HSE06 predicts that Mn$_{2}$B$_{2}$Si [Cmmm] (-2.4% biaxial strain in the (001) plane, other dimensions held) (remark: without LO-TO splitting) has an ω$_{max}$(Γ) of 1042 1/cm.

r2SCAN+rVV10 gives Tl$_{3}$Ca$_{3}$SeS$_{2}$Cl$_{3}$ [Cm] (+2% uniaxial strain along [100]) (remark: without LO-TO splitting) an ω$_{max}$(Γ) of 250 1/cm.

r2SCAN predicts that AgSrSCl [P4/nmm] (remark: without LO-TO splitting) has an ω$_{max}$(Γ) of 272 1/cm.

r2SCAN gives SnHfCd$_{2}$O$_{6}$ [R3] (-1.5% biaxial strain in the (0001) plane) (remark: without LO-TO splitting) an ω$_{max}$(Γ) of 765 1/cm.

PBEsol predicts that TiLiNO [P-6m2] (remark: without LO-TO splitting) has an ω$_{max}$(Γ) of 620 1/cm.

PET-OMat-S (machine-learned potential) predicts that Zr$_{2}$Si [I4/mcm] (-1.6% biaxial strain in the (001) plane) (remark: without LO-TO splitting) has an ω$_{max}$(Γ) of 343 1/cm.

r2SCAN predicts that Sn$_{2}$Cd$_{2}$SSe$_{3}$ [Pmm2] (on the lattice of Pb2Sn2SSe3) (remark: without LO-TO splitting) has an ω$_{max}$(Γ) of 223 1/cm.

PET-OMAD-S (machine-learned potential) predicts that ScInAl2N4 [P2/m] (remark: without LO-TO splitting) has an ω$_{max}$(Γ) of 667 1/cm.

r2SCAN predicts that HgTe [F-43m] (at 2 GPa) (remark: without LO-TO splitting) has an ω$_{max}$(Γ) of 112 1/cm. In the lab, HgTe (zinc blende, F-43m) shows a highest zone-centre phonon of 116 cm⁻¹ (film, 1.5 K, resonant Raman scattering).

HSE06 gives GaAgRbF$_{6}$ [C2] (remark: without LO-TO splitting) an ω$_{max}$(Γ) of 543 1/cm.

MACE-MPA-0 (machine-learned potential) gives BaSr2ZnSi2O8 [P-3m1] (remark: without LO-TO splitting) an ω$_{max}$(Γ) of 965 1/cm.

r2SCAN predicts that AgCr4NiSe8 [F-43m] (remark: doubtful: the run may have ended in a false, metastable or unconverged electronic or spin state; without LO-TO splitting) has an ω$_{max}$(Γ) of 275 1/cm.